First-principles data

* MgCdSSe (Pmm2, no. 25), +1.6% (010) biaxial strain: PET-MAD-S 1.6+D3(BJ) (machine-learned potential) atomic volume 25.6 Å^3/atom
* ordered InP₀.₇₅As₀.₂₅ (R3̄m, no. 166): HSE06 atomic volume 21.1 Å^3/atom
* LuCoIrGe2 (I-4m2), +0.75% biaxial strain in the (001) plane: HSE06 atomic volume 16.4 Å^3/atom
* In₂Ga₃As₃Sb₂ (R3m, no. 160): r2SCAN atomic volume 27.5 Å^3/atom
* zinc silicate (Pbam, no. 55): r2SCAN+rVV10 atomic volume 9.0 Å^3/atom; vs experiment: Zn2SiO4 (R-3): volume = 12.42 Å³/atom (diffraction)
* InSb3SeTe5 (Pm): HSE06+D3(BJ) atomic volume 29.2 Å^3/atom
* Y₂AuAg (Fm3̄m, no. 225): PET-OMAD-S (machine-learned potential) atomic volume 22.5 Å^3/atom
* GaMoO₄F (P4/nmm, no. 129): r2SCAN atomic volume 13.0 Å^3/atom
* C15 NbCr₂ (Fd3̄m, no. 227): HSE06 atomic volume 13.5 Å^3/atom; vs experiment: volume = 14.13 Å³/atom (diffraction)
* InGaAlN₃ (Cm, no. 8), -0.8% (010) biaxial strain: PBEsol atomic volume 12.1 Å^3/atom
* ZrV₃ (Fm3̄m, no. 225): r2SCAN atomic volume 15.4 Å^3/atom
* Cd₃PbSe₄ (Pmmm, no. 47): r2SCAN+SOC atomic volume 24.5 Å^3/atom